cubic LaAlO3 (space group Pm-3m), +3% biaxial strain in the (111) plane / DFT (PBEsol) / hole mass (harmonic mean over directions): 0.883 m_e / energy relative to the unstrained cell: 26.87 meV/atom / mean in-plane stress, positive in tension: 12.57 GPa
IrRh (space group Pmmm, no. 47), ε_[001] = -1.5%, uniaxial / DFT (r2SCAN) / density of states within about 0.2 eV of the Fermi level: 1.070 states/eV per atom / energy relative to the unstrained cell: 5.465 meV/atom / uniaxial stress, positive in tension: -8.403 GPa
AlN (space group F-43m) / PW91 / volume: 11 Å³/atom; vs experimental value: AlN (P63mc): volume = 10.43 Å³/atom (diffraction)
ZrSiC2 (space group P3m1, no. 156), +0.8% equibiaxial strain in (0001) / DFT (PBEsol) (remark: doubtful) / mean electronic relative permittivity: 15.31 / long-wavelength refractive index (mean over directions): 3.913
GeSi2 (space group P3m1), -2.4% biaxial strain in the (11-20) plane, other dimensions held / PET-OMAD-S (machine-learned potential) / energy relative to the unstrained cell: 15.30 meV/atom / mean in-plane stress, positive in tension: -5.152 GPa
SnGe (space group P63/mmc) / DFT (PBE) / energy relative to the R-3m structure: 86.45 meV/atom
vacancy-ordered double perovskite Cs2SnCl6 (space group Fm-3m, no. 225), ε_[001] = +0.8%, uniaxial / DFT (PBEsol) (remark: doubtful) / hole mass (harmonic mean over directions): 1.668 m_e
InAlO3 (space group Pm-3m, no. 221) / AM05 / volume: 10 Å³/atom
SnHf3O8 (space group P3m1) / DFT (PBEsol) / calculated band gap: 3.9 eV
Si2NbTa2C5 (space group Imm2, no. 44) / DFT (PBE) / volume: 10 Å³/atom
InTiF4 (space group P-43m, no. 215) / LAK / energy of formation: -2.9 eV/atom
Hf2TiTaSi4 (space group Pmmm, no. 47), at 12 GPa / DFT (r2SCAN) / volume: 15 Å³/atom